Simulation summary

According to DFT (LDA), LiInBr2I2 (#10) has a calculated smallest direct gap of 1.481 eV. According to DFT-r2SCAN, TiVRuC (P-3m1) has a formation energy of -0.6 eV per atom. According to DFT-HSE06, a 2D sheet of ZrTiP2Cl2 (#6) (2-layer slab) has a calculated band gap of 1.9 eV. According to SevenNet-l3i5 (machine-learned potential), the t-ZrO2 (100) surface (thickness t = 9.0 Å) has a surface energy of 1.3 J/m². When ZrO2 (tetragonal, P42/nmc) is measured, the mean surface energy is 0.9 J/m² (nanostructure, surface enthalpy, nanocrystalline samples, area from XRD crystallite size, oxide melt solution calorimetry). At the DFT (LDA) level, a sheet of TaSe2 (P63/mmc) (3 layers) shows a work function of 5.7 eV. As measured, TaSe2 (P63/mmc) has a work function of 5.5 eV (film, 4 layers, in-situ ultraviolet photoemission). According to GLLB-SC, As2S3 (#14) has a calculated band gap of 2.6 eV. As measured, it has a band gap of 2.6 eV (orpiment, approximate). At the DFT-PBE level, La2PdPt3Ga3Al3 (#156) (remark: doubtful: it includes the strain energy of another functional's geometry) shows an energy of mixing from La2Pd4Ga3Al3 and La2Pt4Ga3Al3 in the P6/mmm structure of -3.552 meV/atom. At the DFT-PBE level, a neutral Se vacancy (V_Se) in clausthalite (PbSe) (supercell of 32 atoms, under selenium-rich conditions) shows a formation energy of 2.2 eV.